PBE+U gives BaV3O7 in #59 a largest spin moment on one atom of 1.070 μB.
PBE+U gives GdAu3Ge in #129 a largest spin moment on one atom of 6.940 μB.
PBE gives W2MnNi3Ga2 in #224 a largest spin moment on one atom of 0.930 μB.
LDA gives PdNi in Pmmn (spins alternating (110) planes) a largest spin moment on one atom of 0.001 μB and an energy relative to the ferromagnetic start of 51.80 meV per Ni atom.
WC gives La3FeAl2O9 in #123 (+2.4% equibiaxial strain in (001)) (remark: doubtful) a largest spin moment on one atom of 2.754 μB.
PBE+U gives Ba2MnVO6 in #225 a largest spin moment on one atom of 4.040 μB.
PBE predicts that Mn16HgAl12 in I-43m has a largest spin moment on one atom of 3.070 μB.
HSE06 predicts that lead iron tantalate (Pb2FeTaO6) in #123 (remark: not the ground state) has a largest spin moment on one atom of 4.262 μB. In the lab, Pb2FeTaO6 (alloy, R3m) shows an ordered moment of 3.08 μB (for Fe, 10 K, neutron powder diffraction).
PBE+U predicts that BaY2Ni2O7 in #139 has a largest spin moment on one atom of 1.430 μB.
r²SCAN gives K3MnCu2F9 in #123 a largest spin moment on one atom of 4.440 μB.
HSE06 predicts that VSn2S6 in P-3m1 has a largest spin moment on one atom of 1.195 μB.
HSE06 predicts that a nanosheet of Cr3CoS4Br4 (uniaxial Δa/a0 = +2.4%, with a the shortest lattice vector) has a largest spin moment on one atom of 3.019 μB.
PBE+U gives Li2MnN2O8 in P4bm a largest spin moment on one atom of 2.750 μB.
PBEsol gives Ti3VO8 in #8 (under biaxial strain of +2% in the (001) plane, other dimensions fixed) a largest spin moment on one atom of 0.661 μB and a mean in-plane stress, positive in tension of 8.070 GPa.
PBE predicts that Ta2Co3Ge in #194 has a largest spin moment on one atom of 0.000 μB.
r²SCAN predicts that Ba2NiReO6 in #225 has a largest spin moment on one atom of 1.720 μB. Experimentally, Ba2NiReO6 (six-layer hexagonal, P3m1) has an ordered moment of 1.6 μB (for Ni, along c, neutron powder diffraction).
PBE gives rutile-type nickel(II) fluoride (remark: not the ground state) a largest spin moment on one atom of 0.000 μB. In experiments on it, the ordered moment is 1.99 μB (for Ni, at a low temperature).
HSE06+D3(BJ) gives hexagonal gadolinia in #164 a largest spin moment on one atom of 6.843 μB.
PBEsol gives FeNiP in #6 (+1% equibiaxial strain in (010)) a largest spin moment on one atom of 2.118 μB.
HSE03 gives BaMnSb2 in #139 (under uniaxial strain of -0.75% in the [001] direction) a largest spin moment on one atom of 4.219 μB. Experiment gives BaMnSb2 (I4/mmm) an ordered moment of 3.95 μB (for Mn, at 4 K, by neutron diffraction, on a single crystal).
rVV10+U predicts that cubic potassium hexafluoromanganate (constrained to the Rb2MnF6 lattice) has a largest spin moment on one atom of 2.904 μB.
r²SCAN predicts that PbFeF4 in #140 has a largest spin moment on one atom of 3.720 μB.
PBE+U gives Ag5Sb2Ni3O10 in #2 a largest spin moment on one atom of 1.780 μB.
PBE predicts that a sheet of NiClI (-1.2% biaxial strain in its plane) (remark: doubtful) has a largest spin moment on one atom of 1.320 μB.